Simulation summary

r2SCAN meta-GGA gives Cd5S2Te3 (I-4m2, no. 119) a volume of 31 Å³/atom. MACE-MPA-0 (machine-learned potential) gives Al2ZnS4 (P-42m, no. 111) a volume of 21 Å³/atom. Experimentally, Al2ZnS4 (Fd-3m) has a volume of 17.88 Å³/atom (diffraction). MACE-MPA-0 (machine-learned potential) predicts that AlGa2InSb4 (Amm2, no. 38) has a volume of 31 Å³/atom. DFT (PBEsol) predicts that MnLa2Ba (R3m, no. 160) has a density of states within about 0.2 eV of the Fermi level of 1.440 states/eV per atom, a mean Fermi velocity of 2.071 10⁵ m/s, a spin polarisation near the Fermi level of -36.77 % and a largest spin moment on one atom of 1.966 μB. rev-vdW-DF2 gives Al6IrCo2Ti3 (Cmmm, no. 65) an energy of formation of -0.6 eV/atom. HSE06 hybrid DFT gives AlIr2Sr2Si (P4mm, no. 99) a volume of 24 Å³/atom. SG4 predicts that Ni2PtPdGeSi (P4mm, no. 99) has a volume of 13 Å³/atom. MACE-MPA-0 (machine-learned potential) predicts that Ni2HfLaGe2 (P-3m1, no. 164) has a volume of 18 Å³/atom.